Co1 Pb1 Sn1 in P4/nbm, (2,2) superlattice / HSE06 / calculated energy gap: 0.00 eV
Ag1 Au1 Cu4 in Amm2, (1,1) superlattice / LDA / calculated energy gap: 0.00 eV
Cd2 Hg2 Mg2 S4 Se1 Te1 in Cm, (2,2) superlattice / HSE06 / calculated energy gap: 1.64 eV
Ba1 Mg1 N1 Sr1 Zn1 in Pmmm, (3,3) superlattice / HSE12 / calculated energy gap: 0.00 eV
Mo1 Nb1 Se4 in P3m1, (3,3) superlattice / GFN1-xTB (tight binding) / calculated energy gap: 0.00 eV
Ba2 Mg1 S4 Sr1 in P2/m / HSE12 / calculated energy gap: 3.30 eV
Al1 Au2 Ba1 Ga1 in Pmm2, (1,1) superlattice / r²SCAN / calculated energy gap: 0.00 eV
Au1 Bi2 Cu1 Sr4 in P4/mmm, (1,1) superlattice / rMGGAC (remark: doubtful: the run may have ended in a false, metastable or unconverged electronic or spin state) / calculated energy gap: 0.42 eV
Al2Se3 in Imm2 / LDA / calculated energy gap: 1.26 eV; vs experiment: Al2Se3 (defect wurtzite, P63mc): band gap = 3.1 eV (300 K)
Ba2 O6 Ti1 Zr1 in P4/mmm, (1,1) superlattice / HSE06 / calculated energy gap: 3.33 eV; vs experiment: Ba2 O6 Ti1 Zr1 (alloy, Pm-3m): band gap = 3.3 eV (diffuse reflectance)
Ir2 La2 Zn1 in Immm / TASK / calculated energy gap: 0.00 eV
L12 TiIr$_{3}$ / HSE06 / calculated energy gap: 0.00 eV
Ru1 Ta4 W1 in P4/mmm / PBEsol / calculated energy gap: 0.00 eV
SrGa3Al in I4mm / mBEEF / calculated energy gap: 0.00 eV
TaSbRh6 in P4/mmm, 2 + 2 superlattice / OFR2 / calculated energy gap: 0.00 eV
Hf2 Hg1 N1 in P6$_{3}$/mmc / HSE06 / calculated energy gap: 0.00 eV